Computed values

formula; symmetry; theory; crystallographic density D_x [g/cm^3]; nearest-neighbor distance averaged over all atoms [Å]; unit cell dimension a [Å]; unit-cell parameter c [Å]; mean distance between the yttrium site and the 6 closest atoms [Å]; observed
sodium yttrium chloride (Na3YCl6); R-3, No. 148; PBEsol; 2.350; 2.660; 7.008; 18.47; 2.618; a = 6.973, c = 18.684 Å (diffraction structure refinement)